* Cs$_2$ZnZr$_2$F$_{12}$·6H$_2$O (P2$_1$/c, #14): r2SCAN cell volume per atom 12.2 A^3/atom
* NpTlCl$_5$ (C2/c, #15): r2SCAN+rVV10 cell volume per atom 29.7 A^3/atom
* C$_{16}$H$_{12}$F$_2$N$_2$O$_2$ (P-1, #2): r2SCAN+rVV10 cell volume per atom 9.8 A^3/atom
* RhCaSr$_2$O$_6$ (Fm-3m, #225): r2SCAN cell volume per atom 13.8 A^3/atom
* Li$_4$P$_2$O$_7$ (C2/c, #15): r2SCAN cell volume per atom 11.1 A^3/atom; vs expt.: Li4P2O7 (P21/c): volume 10.96 Å³/atom (diffraction)
* NpSbTe (P4/nmm): r2SCAN+rVV10 cell volume per atom 29.0 A^3/atom
* Ti$_2$La$_2$O$_5$Se$_2$ (C2/m, #12): r2SCAN cell volume per atom 17.2 A^3/atom
* MnAuTe2 (P21/m): r2SCAN+rVV10 cell volume per atom 27.9 A^3/atom